Simulation summary

- Ta6ReAu (221) [Pm-3, No. 200]: r2SCAN+rVV10 work function 4.03 eV
- IrAsTe (201) [P213, No. 198]: r2SCAN+rVV10 surface energy 1.66 J/m²
- SrZnO2 [Pnma]: py-sc-fermi, on r2SCAN's energies with HSE06's band edges Fermi level at 300 K, above the valence-band top 0.80 eV, log10 of the free holes per cm³ at 300 K 7.2, log10 of the dissolved acceptor atoms per cm³ 18.3
- ramsdellite TiO2 [Pnma], (100) surface: r2SCAN+rVV10 surface energy 0.86 J/m²; vs observed: TiO2 (rutile, P42/mnm): mean surface energy 2.2 J/m² (calorimetry)
- BaSr7Rh8Te8O48 [C2, No. 5]: r²SCAN volume 14.2 Å³ per atom
- Zr4FeN2 [Cmcm, No. 63]: r²SCAN largest atomic moment 1.82 μB, magnetisation 0.00 T, size of the spin polarisation at Fermi level 0.00 %, lead of parallel spins over the best other order -19 meV per magnetic atom
- Ba2AgAl7 [P-4m2, No. 115]: r²SCAN magnetic moment 0.00 μB per atom
- SbSiTe3 [R-3], (0001) surface: the study of adsorption in HSE06+D4 (starting from r2SCAN+rVV10's structures) adsorption energy of CO by HSE06+D4 -0.11 eV
- Cu3SI [P21, No. 4]: r2SCAN+rVV10 formation energy -0.17 eV per atom
- Ta3AsTe3 (10-10) [P63/m, No. 176]: r2SCAN+rVV10 surface energy 0.91 J/m²
- KTiTaO5 [Pnma, No. 62]: HSEsol magnetic moment 0.00 μB per atom
- Ag3Sn3Ge2P6 [I-43m, No. 217]: r²SCAN theoretical band gap 1.10 eV
- gold(III) phosphate (11-1) [C2/c, No. 15]: r²SCAN surface energy 0.65 J/m²
- LiMoO3 [Cc]: r2SCAN+U volume 10.2 Å³ per atom
- SmGa [Cmcm, No. 63]: r²SCAN volume 25.4 Å³ per atom
- LiTl5O8 [F-43m]: HSE formation energy -0.69 eV per atom
- Ti4Ta2C5 [C2/m, No. 12]: r²SCAN formation energy -0.96 eV per atom
- Zr4Ga3Ge (001) [Pmm2, No. 25]: RPBE adsorption energy of H by RPBE -0.341 eV
- SrLaNiRuO6 [Cm, No. 8]: r²SCAN formation energy -2.32 eV per atom
- HfTiC2 [R-3m, No. 166], pH: 7: a Pourbaix diagram (r2SCAN, with tabulated energies of ions and oxides) driving force to decompose in water at pH 7 and 1.23 V 6.34 eV per atom, share of its atoms other than O and H that dissolve or leave as gas at pH 7 and 1.23 V 50 %, volume of the solids with oxygen that it turns into at pH 7 and 1.23 V, over its own 1.5
- AgAl5S8 [F-43m, No. 216]: r²SCAN volume 18.5 Å³ per atom
- Bi24PtSb7Se48 [Cm, No. 8]: HSE theoretical band gap 0.95 eV
- Rh2MoO6 [P42/mnm], (110) surface: r2SCAN+rVV10 work function 5.87 eV
- Ta4AlC3 MAX phase (10-10): r²SCAN (remark: on (10−10), next to Ta) barrier to splitting adsorbed NH3 in r2SCAN 1.04 eV, transition-state energy for splitting NH3 in r2SCAN -0.076 eV
- CuBSeS [Cc, No. 9]: r²SCAN volume 15.4 Å³ per atom
- C15 HfW2 (111) [Fd-3m, No. 227]: r²SCAN work function 3.08 eV
- double perovskite NaLa2TaO6 (011): DD-RSH-CAM, as a correction to r2SCAN+rVV10 (remark: about 1.7 eV more on a face of like energy) ionisation energy by DD-RSH-CAM 5.99 eV, electron affinity by DD-RSH-CAM -0.99 eV
- LiCrMo2O8 (001) [P-1, No. 2]: r2SCAN+U surface energy 0.49 J/m²
- Cr8Ru [I4/mmm]: r²SCAN bulk modulus 129 GPa
- Cu16Cd7PdO32 [I-4, No. 82]: r2SCAN+U (remark: the magnetic order is undecided) largest atomic moment 0.31 μB, magnetisation 0.01 T, size of the spin polarisation at Fermi level 59 %, lead of parallel spins over the best other order 0.0 meV per magnetic atom
- chromium(IV) oxide [Pnma, No. 62]: r²SCAN magnetic moment 0.67 μB per atom; vs observed: CrO2 (P42/mnm): saturation moment per atom 0.677 μB (extrapolated to 0 K)
- Tl2Pt2O7 [Fd-3m]: r²SCAN volume 12.0 Å³ per atom